Computed values

Crystal & Symmetry & Case & Theory & Remark & Result & experiment \\
\hline
BaSc$_{2}$HfO$_{6}$ & P4/mmm, tetragonal & - & PBEsol & - & average electron effective mass 0.56 m_e & - \\
rutile GeO$_{2}$ & P4$_{2}$/mnm, tetragonal & at p = 9 GPa & PET-MAD-S 1.6 (machine-learned potential) & without LO-TO splitting & ω$_{max}$(Γ) 888 cm-1 & GeO2 (rutile-type, P42/mnm) at ambient pressure: highest zone-centre phonon = 873 cm⁻¹ (300 K, micro-Raman spectroscopy) \\
HfSi$_{2}$N$_{4}$ & P2$_{1}$/m, monoclinic & - & GFN1-xTB (tight binding) & doubtful & average electron effective mass 5.14 m_e & - \\
AgInSe$_{2}$ & P4/nmm, tetragonal & biaxial ε$_{∥}$ = +1.5%, (001) plane & RPBE & - & D(E) averaged from about 0.2 eV below to about 0.2 eV above E$_{F}$ 0.300 states/eV per atom & - \\
rhombohedral AgBiSe$_{2}$ & - & - & PET-MAD-S 1.6 (machine-learned potential) & - & volume 24.9 Å^3/atom & volume = 24.77 Å³/atom (diffraction) \\
Zn5S2SeTe2 & R3m & - & Stillinger-Weber (force field) & without LO-TO splitting & ω$_{max}$(Γ) 440 cm-1 & - \\
AlMoGeN & P$\bar{6}$m2, hexagonal & at p = 1.5 GPa & rev-vdW-DF2 & - & lattice constant a 2.870 angstrom; density ρ 6.347 g/cm³; ⟨d$_{NN}$⟩ 2.362 angstrom; mean distance between the molybdenum site and the 3 closest atoms 2.086 angstrom & - \\
Fe$_{5}$Co$_{3}$ & Cmmm, orthorhombic & - & PBE & - & volume 11.5 Å^3/atom & - \\
Ti$_{3}$N$_{2}$O$_{3}$ & Cm, monoclinic & biaxial ε$_{∥}$ = -0.5%, (010) plane & r²SCAN & - & average electron effective mass 0.95 m_e & - \\
W$_{2}$S$_{3}$Te & P3m1, trigonal & -3.6% [1$\bar{1}$00] uniaxial strain & PBE+D3(BJ) & - & average strain perpendicular to the loading direction 0.617 % & - \\
SbInSe$_{2}$Te & R3m, rhombohedral & - & PBE+D3(BJ) & - & minimum optical phonon frequency ω$_{min}$ at the Γ point (imaginary modes negative) 44.55 cm-1 & - \\
monoclinic NaOH & - & - & AM05 & - & G$_{VRH}$ 16.34 GPa; isotropic Young's modulus in the Voigt–Reuss–Hill (VRH) scheme 39.50 GPa; ν$_{VRH}$ 0.209; isotropic aggregate V$_{P}$ 4.671 km/s; v$_{t}$ (polycrystal) 2.834 km/s & - \\